DFT results

delafossite silver indium oxide [R-3m, No. 166], -3.6% biaxial strain in the (10-10) plane
functional: PBEsol
remark: without LO-TO splitting
maximum zone-center phonon frequency (no LO-TO splitting): 657 cm⁻¹
lab value: unstrained AgInO2 (3-layer polytype, R-3m): highest zone-centre phonon = 614 cm⁻¹ (powder, Raman)

FeO3Sb [R3m, No. 160], +1.5% uniaxial strain along [0001], other dimensions held
functional: r2SCAN
calculated bandgap energy: 1.77 eV

IrRu [P-6m2, No. 187], -1.2% biaxial strain in the (0001) plane
functional: TPSS
D(E) averaged from about 0.2 eV below to about 0.2 eV above E_F: 0.965 states/eV per atom
average Fermi velocity: 5.199 10⁵ m/s

LiS2Ta [P6_3/mmc, No. 194]
functional: PBE
volume: 18.9 Å3/atom

PbZrO3 (lead zirconium oxide) [P4mm, No. 99]
functional: r2SCAN
calculated bandgap energy: 2.58 eV

10H-carborundum [P3m1, No. 156], -3.6% uniaxial strain along [0001]
functional: GFN1-xTB (tight binding)
strain-induced change in total energy: 20.28 meV/atom
longitudinal stress in uniaxial tension (+) or compression (−): -16.07 GPa

TaTi3Si4 [Pmmm]
functional: PET-MAD-S 1.6 (machine-learned potential)
G_Hill: 62.99 GPa
aggregate Young's modulus Y (VRH): 164.2 GPa
Poisson's ratio ν_H in the Hill approximation: 0.304
polycrystalline longitudinal elastic wave velocity v_l: 6.030 km s⁻¹
transverse wave speed c_T in a polycrystalline solid: 3.202 km s⁻¹
Debye temperature from elastic wave velocities: 434.3 K

KBr (potassium bromide) [Fm-3m, No. 225], on the lattice of KCl
functional: PBEsol
remark: without LO-TO splitting
maximum zone-center phonon frequency (no LO-TO splitting): 154 cm⁻¹
lab value: unstrained KBr (rock-salt, Fm-3m): zone-centre TO phonon = 113 cm⁻¹ (single crystal, from assignment of second-order Raman spectra)

Nb3Zn [Pmm2]
functional: PBE
ΔE_f: 0.13 eV/atom

orthorhombic perovskite barium titanium oxide
functional: PBEsol
remark: without LO-TO splitting
maximum zone-center phonon frequency (no LO-TO splitting): 520 cm⁻¹
lab value: highest zone-centre phonon = 532 cm⁻¹ (Raman scattering)

MoTe2 (molybdenum(IV) telluride), two-dimensional (2D) nanosheet, -1% biaxial strain in its plane
functional: PBEsol
E_vac − E_CBM: 3.71 eV

O6Pb2SnTi [P4/mmm, No. 123]
functional: LDA
ΔE_f: -2.14 eV/atom

SnO [Cmc21]
functional: PBE+D3(BJ)
ΔE_f: -1.24 eV/atom
lab value: SnO (P4/nmm): formation enthalpy = -280.7 kJ/mol, or -1.455 eV/atom (298 K)

TiCl4 [C2/c]
functional: PBE+D3(BJ)
remark: without LO-TO splitting
maximum zone-center phonon frequency (no LO-TO splitting): 442 cm⁻¹

FeNiO2 [P4/mmm, No. 123]
functional: HSE06
largest atomic spin magnetic moment: 3.665 μ_B

O10SbTa3 [Pm, No. 6], +1.5% uniaxial strain along [010]
functional: HSE06@PBE
calculated minimum direct band gap: 2.872 eV